DFT results

| crystal | space group | case | expt. | theory | result |
|---|---|---|---|---|---|
| Y2FeAl4Ge2 | I4/mmm | - | - | r²SCAN | mean atomic volume 18.6 Å³/atom |
| CoOs3 | P-6m2 | - | - | r²SCAN | theoretical band gap 0.00 eV |
| titanium gallium nitride (Ti₂GaN) | P6₃/mmc, #194 | - | bulk modulus = 189 GPa (hexagonal, fit to compression data up to about 50 GPa) | the RPA on the bulk modulus (on r²SCAN's orbitals) | B0 (RPA) 171.3 GPa |
| SiPN3 | P21 | - | - | r²SCAN, of the electrons alone, at long wavelengths | refractive index (RI) 1.987; Δn 0.117 |
| gadolinium zinc gallium germanide (GdZnGaGe₂) | P3m1, #156 | (10-11) surface | - | GGA-PBEsol | γ_surf 0.69 J m⁻² |
| MgTi2O4 | R3m | - | - | r²SCAN+DMFT at 600 K with a fixed double counting, paramagnetic | gap in the paramagnetic DMFT spectral function 0.0 eV; equal-time local moment from DMFT 1.359 μB; DMFT local moment m_loc on long timescales 0.44 μB |
| tetragonal zirconium oxide sulfide | - | - | ZrOS (P213): volume = 15.40 Å³/atom (diffraction) | r²SCAN | mean atomic volume 13.8 Å³/atom |
| zincblende beryllium polonide | - | - | - | r²SCAN | mean atomic volume 25.3 Å³/atom |
| rhombohedral ferric fluoride | R-3c, #167 | - | - | r²SCAN | magnetization M 0.00 μ_B/atom |
| scandium gallium nitride (ScGa₇N₈) | Cm, #8 | - | - | derived from r²SCAN and from the RPA on formation and cohesion (on r²SCAN's orbitals) | RPA–DFT formation energy discrepancy 0.033 eV per atom |
| Co-Zn-Ga compound CoZnGa | Pmmm, #47 | (010) surface | - | r²SCAN | work function φ 4.39 eV |
| iron aluminum germanide (FeAlGe) | Fddd, #70 | - | - | r²SCAN | magnetization M 0.58 μ_B/atom |